First-principles data

compound & space group & system & experiment & functional & remark & result \\
\hline
SnGe3O8 & P2/m & - & - & GGA-PBE & - & highest Γ-point phonon frequency of the simulation cell 764.7 1/cm \\
ScN (scandium nitride) & - & (001) surface slab, thickness ≈ 11 Å, Al substituted for the outermost Sc & - & GGA-PBEsol & - & E$_{vac}$ − E$_{CBM}$ 5.18 eV \\
PtCu3 & C2/m & (010) surface, 6.8 Å film & - & r2SCAN+rVV10 & - & WF 4.59 eV \\
tetragonal ordered Hf$_{0.5}$Ti$_{0.5}$O$_2$ & I4$_1$/a, tetragonal & - & Hf0.5Ti0.5O2 (orthorhombic, Pbcn): optical gap = 3.42 eV (nanostructure, nanocrystalline sputtered film, allowed indirect transition, optical transmission) & HSE & - & calculated bandgap 4.87 eV \\
tetragonal VNbO$_4$ (110) & I4$_1$md, tetragonal & film thickness 7.0 Å & - & r²SCAN & doubtful: it includes the strain energy of another functional's geometry & E$_{surf}$ 1.26 J/m2 \\
CrAu3 & Pm-3m & - & - & GGA-PBEsol & - & elastic tensor component C$_{11}$ 194.3 GPa; elastic tensor component C$_{12}$ 156.2 GPa; elastic tensor component C$_{44}$ 43.82 GPa; Poisson's ratio ν$_H$ in the Hill approximation 0.413; longitudinal wave velocity of the polycrystalline aggregate 3.611 km s⁻¹; polycrystalline shear wave velocity 1.393 km s⁻¹ \\
NbMnAs$_2$ & - & (10$\bar{1}$0) surface slab, thickness ≈ 9 Å, P substituted for the outermost As & - & GGA-PBEsol & - & D(E) averaged from about 0.2 eV below to about 0.2 eV above E$_F$ 0.752 states/eV per atom; spin polarization near the Fermi level -25.31 %; maximum site-projected spin moment 3.216 Bohr magnetons \\
monoclinic TiGeSi (001) & C2/c, monoclinic & film thickness 10.9 Å & - & GGA-PBE & - & mean distance to the closest neighbouring atom 2.565 Å; vertical distance between the film's topmost and bottommost nuclei 9.140 Å; minimum nearest-neighbour distance 2.476 Å \\
4H-silicon carbide (10$\bar{1}$0) & - & slab thickness 8.0 Å, H-passivated & bulk SiC (4H, P63mc): band gap = 3.28 eV (300 K) & LDA & - & calculated bandgap 2.79 eV \\
tetragonal Fe$_2$PCl & P4mm, tetragonal & free-standing 2D crystal, 1L & - & LDA & doubtful & cleavage energy 0.43 J/m2 \\
trigonal ordered ZrS$_{1.5}$Te$_{0.5}$ & P3m1, trigonal & antimony substituting for sulfur (site 1 of 3), +3% biaxial strain in the (0001) plane (indexed on the ordered cell), 1 in 12 & - & PBE+D3(BJ) & - & a-axis length 3.702 Å; lattice parameter c 12.06 Å; avg. dopant–NN distance (3 neighbors) 2.868 Å; relative change in mean atomic volume -0.394 % \\
rhombohedral ZnS (zinc sulphide) & R3m, rhombohedral & neutral sulfur vacancy (site 4 of 4), 32-atom supercell, Zn-rich conditions & - & vdW-DF2 & doubtful: it includes the strain energy of another functional's geometry & defect formation enthalpy ΔH$_f$ 1.02 eV \\
trigonal Al$_5$GaN$_3$As$_3$ & P3m1, trigonal & mercury substituting for aluminum (site 5 of 5), with 20% mercury & - & r2SCAN+rVV10 & - & D(E) averaged from about 0.4 eV below to about 0.4 eV above E$_F$ 0.160 states/eV per atom \\
orthorhombic ordered Sn$_{0.75}$Ge$_{0.25}$O$_2$ & Immm, orthorhombic & neutral tin vacancy (site 2 of 2), supercell size: 24 atoms & - & GGA-PBEsol & - & M$_{tot}$ per cell 3.996 Bohr magnetons; maximum site-projected spin moment 0.398 Bohr magnetons \\
GaAlInP2As & Cm & - & - & r²SCAN & - & conduction-band effective mass 0.15 m0 \\
MgCu2 & Fd-3m & neutral O interstitial, 24-atom cell & - & GGA-PBE & - & maximum host-atom displacement 0.206 Å \\
CaZrO3 & P3m1 & - & - & MACE-MPA-0 (machine-learned potential) & - & elastic tensor component C$_{11}$ 205.9 GPa; elastic tensor component C$_{12}$ 185.7 GPa; elastic tensor component C$_{13}$ 97.45 GPa; elastic tensor component C$_{33}$ 183.0 GPa; elastic tensor component C$_{44}$ 72.91 GPa \\
MgHgSi2S5O & P1 & - & - & GGA-PBE & doubtful: it includes the strain energy of another functional's geometry & energy relative to the composition-weighted average of MgHgSi$_2$O$_6$ and MgHgSi$_2$S$_6$ in their R3 forms 75.81 meV atom⁻¹ \\
orthorhombic SnGe$_5$ & Imm2, orthorhombic & - & - & r²SCAN & - & D(E) averaged from about 0.2 eV below to about 0.2 eV above E$_F$ 0.009 states/eV per atom \\
orthorhombic Cd$_2$MgTe$_3$ & Imm2, orthorhombic & gallium substituting for magnesium, 1/5 substitution & - & GGA-PBEsol & - & calculated largest energy gap near the Fermi level 0.841 eV; calculated ε(lowest unoccupied) − ε(highest occupied) 0.000 eV \\
trigonal Al$_4$Ga$_2$PAs$_5$ & P3m1, trigonal & neutral antisite arsenic on the gallium sublattice (site 1 of 2), relative to the pure elements, supercell of 36 atoms & - & PET-OMAD-S (machine-learned potential) & - & defect formation enthalpy ΔH$_f$ 1.90 eV \\
SnGeO4 & P21/c & (010) surface, 4.7 Å film & - & GGA-PBEsol & doubtful: it includes the strain energy of another functional's geometry & E$_{surf}$ 1.06 J/m2 \\
tetragonal NiCo$_2$Si$_6$ (100) & I4/mmm, tetragonal & film thickness 7.5 Å & - & GGA-PBEsol & - & electronic DOS g(E$_F$) 0.548 states/eV per atom \\
monoclinic BiSb$_3$Se$_2$Te$_4$ & Pm, monoclinic & free-standing 2D crystal, 1L & - & HSE06@PBE & - & calculated bandgap 1.07 eV \\
CdCl2-type nickel(II) iodide & - & - & a = 3.927 Å (CdCl2 type) & rev-vdW-DF2 & - & a-axis length 3.922 Å; lattice parameter c 18.94 Å \\
rhombohedral InBiSe$_3$ & R3m, rhombohedral & - & InBiSe3 (alloy, R-3m): band gap = 0.85 eV (film, optical) & HSE06@PBE & - & calculated bandgap 0.85 eV \\
triclinic Ge$_3$Si$_{12}$P & P1, triclinic & small pair separation & - & r²SCAN & - & calculated largest energy gap near the Fermi level 0.327 eV; calculated ε(lowest unoccupied) − ε(highest occupied) 0.000 eV \\
hexagonal TaMoTe$_4$ & P$\bar{6}$m2, hexagonal & scandium substituting for molybdenum, 1/4 substitution & - & vdW-DF-C09 & doubtful: the cells may differ in a second way, such as a distortion that only some of them made, so their differences needn't come from the stated change & D(E) averaged from about 0.4 eV below to about 0.4 eV above E$_F$ 0.711 states/eV per atom \\
double perovskite WZnCa$_2$O$_6$ & - & - & - & PET-OMAD-S (machine-learned potential) & - & G$_{VRH}$ 61.33 GPa; aggregate Young's modulus Y (VRH) 161.7 GPa; highest Γ-point phonon frequency of the simulation cell 803.8 1/cm \\
monoclinic ordered Ga$_{0.75}$Al$_{0.25}$As & Cm, monoclinic & - & - & GGA-PBE & - & heat of formation -0.37 eV/atom \\
trigonal ordered TaSe$_{1.5}$S$_{0.5}$ & P3m1, trigonal & - & - & PBE+D3(BJ) & - & D(E) averaged from about 0.4 eV below to about 0.4 eV above E$_F$ 0.468 states/eV per atom \\
trigonal ZnCdMgTe$_3$ (11$\bar{2}$0) & P3m1, trigonal & film thickness 6.8 Å & - & PBEsol+D3 & - & E$_{vac}$ − E$_{CBM}$ 3.62 eV \\